Calculated properties

- PdPtSe2S2, nanosheet, uniaxial Δa/a0 = +2.25%, with a the shortest lattice vector: DFT (PBEsol) energy relative to the unstrained cell 4.142 meV/atom, uniaxial stress, positive in tension 1.194 N/m
- IrWO5 (space group Amm2, No. 38): DFT (PBEsol) energy of formation -1.44 eV per atom
- CaMg2Sb2 (space group P-3m1): DFT (PBEsol) volume 27.8 Å³ per atom [measured: volume = 28.51 Å³/atom (diffraction)]
- TiW (space group P21/m), +1.5% biaxial strain in the (001) plane, other dimensions held: DFT (PBEsol) lowest optical phonon at the zone centre (negative if imaginary) 128.1 cm⁻¹
- Ti2AlN (space group P63/mmc), -1.6% biaxial strain in the (0001) plane: DFT (PBE) volume 12.9 Å³ per atom
- Cu2TeSe (space group P-6m2, No. 187), biaxially strained by -2% in the (0001) plane: DFT (PBE) lattice constant a 3.971 Å, lattice constant c 5.523 Å, density 7.345 g/cm³, mean distance to the nearest neighbour 2.644 Å, shortest distance from Te to its first shell of neighbours 2.716 Å, longest distance from Te to its first shell of neighbours 2.716 Å
- CuGaOS (space group P3m1, No. 156): DFT (PBE) energy of formation -0.69 eV per atom
- TaSSe (space group P-6m2): PBE+D3(BJ) density 8.176 g/cm³, mean distance to the nearest neighbour 2.520 Å, lattice constant a 3.362 Å, lattice constant c 24.23 Å
- cubic PbTiO3, P = 12 GPa: WC hole mass (harmonic mean over directions) 0.386 m_e
- Ga3AlO6 (space group Cm, No. 8), uniaxially strained by +1.5% along [001]: DFT (PBE) lattice constant a 12.29 Å, lattice constant b 3.058 Å, lattice constant c 5.913 Å, density 5.118 g/cm³, mean distance to the nearest neighbour 1.857 Å, shortest distance from Ga to its first shell of neighbours 1.845 Å
- InAlO3 (space group R32, No. 155): DFT (PBE) (remark: doubtful) hole mass (harmonic mean over directions) 1.745 m_e
- WMoS4, nanosheet, uniaxial Δa/a0 = +0.8%, with a the shortest lattice vector: DFT (PBEsol) ionization potential 5.87 eV